First-principles data

ScGa₂ (Cmmm) by DFT-r2SCAN -> phonon-limited resistivity at 300 K 21.7 μΩ cm
Ti₃Ni₄Al₂ (P3̄m1) by DFT-PBEsol -> phonon-limited resistivity at 300 K 113.7 μΩ cm
ScNiSi (Pnma) by DFT-r2SCAN -> phonon-limited resistivity at 300 K 36.5 μΩ cm
Sc5P4S (I4/m) by DFT-r2SCAN -> phonon-limited resistivity at 300 K 14.1 μΩ cm
antiperovskite Sc₃InN (Pm3̄m) by DFT-PBEsol -> phonon-limited resistivity at 300 K 19.5 μΩ cm
Sn₄As₃ (R3̄m) by DFT-r2SCAN -> phonon-limited resistivity at 300 K 23.0 μΩ cm; vs measured: resistivity = 34 μΩ cm (single crystal, in the basal plane, 300 K, four-probe)
RuB₂ (Pmmn) by DFT-r2SCAN -> phonon-limited resistivity at 300 K 28.4 μΩ cm; vs measured: resistivity = 22.5 μΩ cm (orthorhombic layered, puckered boron honeycomb, 315 K, electrical transport)
Ti₄C₃N (R3̄m) by DFT-PBEsol -> phonon-limited resistivity at 300 K 13.4 μΩ cm
ZrCu2Zn (Fm-3m) by DFT-r2SCAN -> phonon-limited resistivity at 300 K 20.6 μΩ cm
MoSi2-type Ti2Zn (I4/mmm) by DFT-PBEsol -> phonon-limited resistivity at 300 K 46.3 μΩ cm
C15 LaNi₂ (Fd3̄m) by DFT-r2SCAN -> phonon-limited resistivity at 300 K 32.3 μΩ cm
Sc2NS (P63/mmc) by DFT-PBEsol -> phonon-limited resistivity at 300 K 21.0 μΩ cm
Sc6Ir2O (P21/c) by DFT-r2SCAN -> phonon-limited resistivity at 300 K 225.6 μΩ cm
La₂Al₇ (P3̄m1) by DFT-r2SCAN -> phonon-limited resistivity at 300 K 26.9 μΩ cm
LaPdGa₆ (P4/mmm) by DFT-r2SCAN -> phonon-limited resistivity at 300 K 24.0 μΩ cm
HfTi4N4 (C2/m) by DFT-r2SCAN -> phonon-limited resistivity at 300 K 58.5 μΩ cm